Computed values

Ce₂GaAl₄Si [No. 38] was studied in optB86b-vdW, where its density of states within about 0.2 eV of the Fermi energy equals 1.525 states/eV per atom.

Within HLE17, SiO₂ [No. 9] (strained +3% in shear between [010] and [001]) (remark: doubtful) is found to have an orientationally averaged effective hole mass (harmonic average) of 2.479 m_0.

C₁₇H₁₀FN₃O₂ [No. 2] (at a pressure of 3 GPa) was studied in rVV10, where its longest F–X distance (X = first-shell neighbor) equals 1.378 Å and its ΔV/V equals -12.06 %.

Within DFT-PBEsol, FeCoGa [No. 156] (at the lattice parameters of FeCoAl) is found to have a total magnetic moment per atom of 0.8 μ_B/atom.

LiCuN [No. 31] was studied in RPA@r²SCAN (remark: doubtful: it includes the strain energy of another functional's geometry), where its formation energy per atom equals 0.1 eV per atom.

IrSn₄ [No. 68] (ε_biax = -1.2% in the (010) plane) was studied in CHGNet 0.3.0 (machine-learned potential), where its volume per atom equals 24 A^3/atom. As measured, unstrained IrSn4 (I41/acd) has a volume of 22.66 Å³/atom (diffraction).

ordered ScSb₀.₅As₀.₅ [No. 166] was studied in DFT-r2SCAN, where its ρ equals 5.183 g/cm³, its mean nearest-neighbor separation equals 2.804 Å, its cell parameter a equals 3.998 Å, its lattice parameter c equals 19.90 Å and its mean bond length between the Sb site and its 6 nearest neighbours equals 2.924 Å.

Within DFT-r2SCAN, Cs₂AgRhF₆ [No. 225] is found to have a volume per atom of 17 A^3/atom.

Within DFT-r2SCAN, InAl₃N₂As₂ [No. 35] (remark: doubtful: it relaxed to a cell whose proportions differ from the given one's by over 8%) is found to have a volume per atom of 17 A^3/atom.

Within DFT-r2SCAN, KAgCdS₂ [No. 13] is found to have an electron effective mass m* of 0.48 m_0.

Within DFT-PBEsol, V₆WFe [No. 38] (ε_biax = +0.5% in the (001) plane) is found to have a volume per atom of 13 A^3/atom.

Y₅ScIn₂O₂ [No. 38] was studied in DFT (LDA) (remark: doubtful: it includes the strain energy of another functional's geometry), where its formation energy per atom equals -1.6 eV per atom.

LiZnSeH [No. 166] was studied in PET-OMAD-S (machine-learned potential) (remark: without LO-TO splitting), where its highest phonon wavenumber at q = 0 (without LO–TO splitting) equals 1649 cm⁻¹.

Hf₅N₄ [No. 166] was studied in DFT-PBEsol, where its density of states within about 0.2 eV of the Fermi energy equals 0.464 states/eV per atom.

Within HSE06@PBE, CuPt-ordered GaP₀.₅As₀.₅ is found to have a computed VBM–CBM gap of 1.8 eV. Measurements on GaP0.5As0.5 (alloy, F-43m) find a band gap of 2.05 eV.

TaMoN [P4/nmm] was studied in LAK, where its volume per atom equals 13 A^3/atom. In the lab, TaMoN (P4/nmm) shows a volume of 12.34 Å³/atom (diffraction).